r2SCAN predicts that cubic sodium selenoantimonate has a cell volume per atom of 26.3 Å^3/atom. In experiments on it, the volume is 26.38 Å³/atom (diffraction).
r2SCAN gives WGd$_6$O$_{12}$ (R$\bar{3}$, rhombohedral) a degree of elongation of the equilibrium particle shape of 1, a flatness of the Wulff polyhedron of 1.107, a relative area of the most exposed facet family in the Wulff construction of 66 %, a mean surface energy of the equilibrium morphology of 0.93 J/m², a formation energy of a 5 nm nanoparticle of -3.402 eV/atom and a sphericity of the Wulff shape of 0.86.
r2SCAN gives Sn$_2$Ni$_3$Sb (Cmcm, orthorhombic) an enthalpy of formation of -0.24 eV/atom.
r2SCAN gives Ag$_5$Sr (P6/mmm, hexagonal) an enthalpy of formation of -0.18 eV/atom.
r2SCAN predicts that CuBSeS (I2$_1$2$_1$2$_1$, orthorhombic) has a cell volume per atom of 15.4 Å^3/atom.
r2SCAN predicts that Y3N2 (R-3m) has a compression modulus of 100 GPa.
r2SCAN gives SrPt3Cu2 (P6/mmm) a r²SCAN ΔE$_{ads}$(H) of -1.13 eV.
the study of adsorption in HSE06+D4 (starting from r2SCAN's structures) predicts that an Au$_4$Pd$_2$Ca(112) slab (I4/mmm, tetragonal) has a HSE06-D4 E$_{ad}$ of O of 1.53 eV.
r2SCAN predicts that CrB-type IrTh has a density of 15.02 g/cc, an energy above the lowest-energy combination of other phases of -181 meV/atom, an atomisation energy per atom of 7.62 eV/atom and a total density of states (TDOS) at E$_F$ of 0.59 per eV per atom.
r2SCAN+rVV10 predicts that Al$_3$Mn$_4$Sc$_2$C$_3$ (C2/c, monoclinic) has an enthalpy of formation of -0.42 eV/atom.
r2SCAN gives K2GeAs2 (Ibam) an ion-clamped dielectric constant (r²SCAN) of 6.09.
r2SCAN predicts that a (01-12) slab of ScInF6 (R-3) has an E$_{vac}$ − E$_{VBM}$ of 9.95 eV.